Crystal  Space group  System  Theory  Result  experiment
Fe3O4F  Cc  -  r2SCAN+U  formation energy from the elements -1.82 eV atom⁻¹  -
trigonal barium zinc arsenide (BaZn$_{2}$As$_{2}$)  #164  -  GGA-PBE  volume 24.6 Å3/atom  BaZn2As2 (Pnma): volume 23.19 Å³/atom (diffraction)
tetragonal cesium copper selenide (CsCu$_{4}$Se$_{3}$)  #123  -  r2SCAN+rVV10  first-step gravimetric O$_{2}$ capacity 2.6 %  -
trigonal iron titanium oxide (Fe$_{2}$TiO$_{6}$)  #149  -  r2SCAN+U  maximum local magnetic moment 4.00 Bohr magnetons; magnetisation μ$_{0M}$ 0.00 T; energy advantage of parallel spin alignment over the best alternative arrangement -22 meV per magnetic atom  -
monoclinic cesium potassium iron oxide (Cs$_{2}$K$_{4}$Fe$_{2}$O$_{5}$)  #12  -  r2SCAN meta-GGA  net magnetic moment μ 0.00 Bohr magnetons per atom  -
EuPtCd2  Cmcm  -  r2SCAN meta-GGA  B$_{0}$ 69 GPa  -
orthorhombic silver chromium zirconium sulfide (AgCrZrS$_{4}$)  #74  -  r2SCAN meta-GGA  volume 20.6 Å3/atom  -
rhombohedral Li$_{3}$PtSn intermetallic  #160  -  r2SCAN meta-GGA  calculated VBM–CBM gap 0.00 eV  -
tetragonal B1 F4 I2 Na3  #113  -  GGA-PBE  net magnetic moment μ 0.00 Bohr magnetons per atom  -
monoclinic B4 Be4 Si1  #9  -  GGA-PBE  volume 8.0 Å3/atom  -
monoclinic Cl2 Fe4 O8 Sr3  #12  -  r2SCAN meta-GGA  formation energy from the elements -2.23 eV atom⁻¹  -
tetragonal Ti$_{4}$WMoGa$_{2}$ intermetallic  #123  -  r2SCAN meta-GGA  volume 15.6 Å3/atom  -
orthorhombic rhodium vanadium oxide (RhVO$_{4}$)  #35  -  HSE06 hybrid DFT  calculated VBM–CBM gap 0.97 eV  -
NO  Cmcm  -  r2SCAN+D4  formation energy from the elements 0.32 eV atom⁻¹  -
CoF3  C2/c  transition: Néel  r2SCAN+U fit to orders  T_N^MF (total-energy mapping) 525 K; Curie-Weiss temperature from energy mapping -563 K; magnon bandwidth from energy mapping 69 meV; spin-wave velocity (total-energy mapping) 22.7 km s⁻¹  -
cubic rhodium antimonide (RhSb$_{3}$)  #204  -  r2SCAN meta-GGA  formation energy from the elements -0.44 eV atom⁻¹  formation enthalpy -140 kJ/mol (give or take 0.022, by direct synthesis calorimetry)
monoclinic Cs3 Ni1 O6  #15  -  r2SCAN+U  density 3.99 g cm⁻³; formation energy ΔE$_{cp}$ relative to the most competing phases 22 meV atom⁻¹  -
monoclinic silver nickel fluoride (AgNi$_{2}$F$_{6}$)  #14  -  r2SCAN+U  largest altermagnetic splitting between spin-up and spin-down bands 0.21 eV; avg. altermagnetic splitting ΔE$_{avg}$ 0.028 eV; stabilization energy of the best altermagnetic state over the best non-altermagnetic state 5.3 meV per magnetic atom  -
Rb2CdF4  I4/mmm  -  r2SCAN meta-GGA  calculated VBM–CBM gap 4.62 eV  -
monoclinic Ge4 Se3 Te1  #6  -  HSE06 hybrid DFT  calculated VBM–CBM gap 0.32 eV  -
orthorhombic calcium indium arsenide (Ca$_{3}$In$_{2}$As$_{4}$)  #58  gap: G0W0, wavelength: 589, thickness: 500  an independent-particle absorption spectrum (r2SCAN, shifted to G0W0's gap)  calculated offset of the absorption edge above E$_{g}$ 0.16 eV; optical constant n at 589 nm 3.52; Δn(589 nm) 0.256  -
orthorhombic FeRhIr intermetallic  #65  -  r2SCAN meta-GGA  volume 13.4 Å3/atom  -
tetragonal sodium lithium antimonide (Na$_{5}$LiSb$_{2}$)  #129  -  r2SCAN+rVV10  net magnetic moment μ 0.00 Bohr magnetons per atom  -
rhombohedral silver manganese oxide (Ag$_{2}$MnO$_{2}$)  #166  -  HSE06 hybrid DFT  calculated VBM–CBM gap 0.00 eV  -